[PBEsol, at 300 K with vibrations] holmium tantalum carbide (HoTa4C5) (I4/m, #87): V(300 K) from PBEsol including phonons = 11.64 A^3/atom
[PBEsol, at 300 K with vibrations] lanthanum ytterbium antimonide (La2Yb2Sb3) (I-4, #82): V(300 K) from PBEsol including phonons = 29.99 A^3/atom
[PBEsol, at 300 K with vibrations] LiScHf2N4 (I-4m2): V(300 K) from PBEsol including phonons = 11.13 A^3/atom
[PBEsol, at 300 K with vibrations] intermetallic Hf3Al2 (P42/mnm, #136): V(300 K) from PBEsol including phonons = 19.37 A^3/atom
[PBEsol, at 300 K with vibrations] intermetallic LaPd2Ga2 (P4/nmm, #129): V(300 K) from PBEsol including phonons = 19.33 A^3/atom
[PBEsol, at 300 K with vibrations] Zr2CN (P4/mmm): V(300 K) from PBEsol including phonons = 12.36 A^3/atom
[PBEsol, at 300 K with vibrations] lanthanum nickel germanide (LaNiGe) (P213, #198): V(300 K) from PBEsol including phonons = 20.63 A^3/atom
[PBEsol, at 300 K with vibrations] intermetallic TmZn2 (Imma, #74): V(300 K) from PBEsol including phonons = 18.65 A^3/atom; vs experimental value: volume = 19.50 Å³/atom (diffraction)
[PBEsol, at 300 K with vibrations] lanthanum rhodium phosphide (LaRhP) (P63/mmc, #194): V(300 K) from PBEsol including phonons = 20.16 A^3/atom
[PBEsol, at 300 K with vibrations] thorium germanide (Th4Ge3) (I-43d, #220): V(300 K) from PBEsol including phonons = 26.13 A^3/atom
[PBEsol, at 300 K with vibrations] neodymium bismuth nitride (Nd2BiN) (P4/nmm, #129): V(300 K) from PBEsol including phonons = 25.60 A^3/atom
[PBEsol, at 300 K with vibrations] magnesium palladium lead boride (MgPd6PbB) (F-43m, #216): V(300 K) from PBEsol including phonons = 15.13 A^3/atom
[PBEsol, at 300 K with vibrations] NaCl-type holmium monobismuthide: V(300 K) from PBEsol including phonons = 30.10 A^3/atom; vs experimental value: volume = 30.20 Å³/atom (diffraction)
[PBEsol, at 300 K with vibrations] ScHf3B2N3 (P3m1, #156): V(300 K) from PBEsol including phonons = 10.89 A^3/atom
[PBEsol, at 300 K with vibrations] TaNbSn (Cmcm): V(300 K) from PBEsol including phonons = 18.79 A^3/atom
[PBEsol, at 300 K with vibrations] lanthanum nickel phosphide (LaNi5P3) (Cmcm, #63): V(300 K) from PBEsol including phonons = 13.29 A^3/atom; vs experimental value: volume = 13.62 Å³/atom (diffraction)
[PBEsol, at 300 K with vibrations] Ti4MoC4N (R-3m, #166): V(300 K) from PBEsol including phonons = 9.90 A^3/atom
[PBEsol, at 300 K with vibrations] LiHgCd2 (Cmcm): V(300 K) from PBEsol including phonons = 19.65 A^3/atom
[PBEsol, at 300 K with vibrations] intermetallic Ba4Ag3 (I-43d, #220): V(300 K) from PBEsol including phonons = 37.59 A^3/atom
[PBEsol, at 300 K with vibrations] intermetallic ErMgZn2 (Fm-3m, #225): V(300 K) from PBEsol including phonons = 18.91 A^3/atom
[PBEsol, at 300 K with vibrations] ZrRhBi (F-43m): V(300 K) from PBEsol including phonons = 21.61 A^3/atom
[PBEsol, at 300 K with vibrations] titanium molybdenum carbide (TiMoC2) (P63/mmc, #194): V(300 K) from PBEsol including phonons = 9.98 A^3/atom
[PBEsol, at 300 K with vibrations] praseodymium osmium boride (PrOs2B2) (Fddd, #70): V(300 K) from PBEsol including phonons = 15.05 A^3/atom
[PBEsol, at 300 K with vibrations] barium samarium copper oxide (BaSmCu2O5) (P4/mmm, #123): V(300 K) from PBEsol including phonons = 12.59 A^3/atom
[PBEsol, at 300 K with vibrations] lithium iridium germanide (LiIr2Ge) (Fm-3m, #225): V(300 K) from PBEsol including phonons = 12.76 A^3/atom
[PBEsol, at 300 K with vibrations] intermetallic Y2Au2Sn (P42/mnm, #136): V(300 K) from PBEsol including phonons = 22.91 A^3/atom
[PBEsol, at 300 K with vibrations] ZnBeSi2O6 (C222, #21): V(300 K) from PBEsol including phonons = 12.46 A^3/atom
[PBEsol, at 300 K with vibrations] intermetallic LiCuAl (P-62m, #189): V(300 K) from PBEsol including phonons = 13.46 A^3/atom
[PBEsol, at 300 K with vibrations] Li3DySb2 (P-3m1): V(300 K) from PBEsol including phonons = 20.90 A^3/atom
[PBEsol, at 300 K with vibrations] BaTaNbO6 (P-6): V(300 K) from PBEsol including phonons = 15.47 A^3/atom
[PBEsol, at 300 K with vibrations] Li2PdZnGa2 (P-3m1): V(300 K) from PBEsol including phonons = 14.11 A^3/atom
[PBEsol, at 300 K with vibrations] yttrium palladium phosphide (YPdP) (P63/mmc, #194): V(300 K) from PBEsol including phonons = 18.44 A^3/atom